According to PET-OMAD-S (machine-learned potential), tetragonal Nb2TaRu3 (space group P4/mmm) (remark: without LO-TO splitting) has a highest optical phonon frequency at Γ of 220 cm⁻¹.
At the DFT (PBE) level, tetragonal TiRuIrAl (space group P4mm) (uniaxially strained by -1.5% along [001]) shows a volume of 14 Å³/atom.
At the HSE06@PBE level, an ultrathin sheet of tin(II) selenide (-0.75% in-plane biaxial strain) shows an EA of 3.3 eV.
According to DFT (PBE), tetragonal YInN2 (space group P4/nmm) (uniaxially strained by -0.8% along [110]) has a volume of 14 Å³/atom.
According to DFT (PBE), tetragonal elemental iron (space group I4/mmm) (uniaxially strained by -1.2% along [001]) has a volume of 11 Å³/atom. Experimentally, unstrained Fe (Im-3m) has a volume of 11.78 Å³/atom (diffraction).
According to DFT (PBEsol), Pd3Cu3Sn2 (space group Pmm2) has a density of states within about 0.2 eV of the Fermi energy of 0.379 states/eV per atom.
According to r2SCAN meta-GGA, L10 TiGa has a density of states within about 0.2 eV of the Fermi energy of 0.629 states/eV per atom and an average Fermi velocity of 4.657 10⁵ m/s.
According to DFT (PBEsol), orthorhombic MnHg2Ga2 (space group Fmmm) (-2.4% equibiaxial strain in (001)) (remark: not the ground state) has a volume of 19 Å³/atom.
At the WC level, trigonal Ti4Al2CN (space group P-3m1) (lattice parameters set to Zr4Al2CN values) shows a density of states within about 0.2 eV of the Fermi energy of 0.480 states/eV per atom.
According to rigid-ion Morse (force field), rhombohedral BaAl2SnO6 (space group R32) (remark: without LO-TO splitting) has a highest optical phonon frequency at Γ of 847 cm⁻¹.
At the WC level, orthorhombic ZrVSiGe (space group Pmm2) shows a density of states within about 0.2 eV of the Fermi energy of 0.540 states/eV per atom.
At the DFT (PBE) level, cubic Pd2AuBi (space group Fm-3m) shows a lowest zone-center optical phonon frequency (negative if imaginary) of 97.82 cm⁻¹.